Calculated properties

With HSEsol, we obtain for a freestanding sheet of orthorhombic diantimony triselenide in Pnma (thickness of 2 layers) an ionisation energy of 5.41 eV. As measured, Sb2Se3 (orthorhombic, Pbnm setting, Pnma) has an ionisation energy of 5.13 eV ((100) face, XPS valence band edge and secondary electron cut-off).
Calculations on tetragonal Sc$_2$BiO$_4$Br in P4/mmm with HSEsol yield a calculated E$_{gap}$ of 3.42 eV.
Calculations on rhombohedral AlBN$_2$(11-20) in R3m (film thickness 5.7 Å) with GGA-PBEsol (remark: doubtful: the cells may differ in a second way, such as a distortion that only some of them made, so their differences needn't come from the stated change) yield an ionisation energy of 5.34 eV.
Calculations on the (110) surface of B20 NiSi in P213 (9.5 Å film) with MACE-MPA-0 (machine-learned potential) yield a surface energy per unit area of 1.40 J m⁻².
With PET-OMat-S (machine-learned potential), we obtain for rhombohedral In$_3$GaSbP$_3$ in R3m an E$_{form}$ of -0.18 eV/atom.
With CHGNet 0.3.0 (machine-learned potential), we obtain for orthorhombic distrontium germanide(010) in Pnma (film thickness 5.1 Å) a surface energy per unit area of 0.23 J m⁻².
With PBE+D3(BJ), we obtain for GaAl2InO6 in Pm (remark: doubtful: it includes the strain energy of another functional's geometry) an enthalpy of mixing ΔH$_{mix}$ from the Pm end members GaAl$_3$O$_6$ and GaIn$_3$O$_6$ of -43.85 meV/atom.
With PBE+D3(BJ), we obtain for a Br$_{\mathrm{S}}$ center (next to 3 Sn) in trigonal ZrSnS$_2$Se$_2$ in P3m1 (1 out of 8) (remark: doubtful) a M$_{tot}$ per cell of 0.203 Bohr magnetons and a largest local spin magnetic moment μ$_{spin}$ of 0.014 Bohr magnetons.
With LDA, we obtain for the (110) surface of PtCoGeSi in P4mm (9.3 Å film) a work function Φ of 5.22 eV.
With PBE+D3(BJ), we obtain for a neutral V$_{\mathrm{S}}$ center (site 1 of 6) in trigonal LiScS$_2$ in P3m1 (36-atom simulation cell, with respect to the elemental phases) a formation enthalpy of 3.29 eV.
Calculations on monoclinic InGaS$_3$(010) in Cc (film thickness 13.3 Å) with AM05 yield a conduction band minimum below the vacuum level of 4.17 eV.
With r²SCAN, we obtain for Sn3SiC4 in P-43m a cell volume per atom of 14.4 Å^3/atom.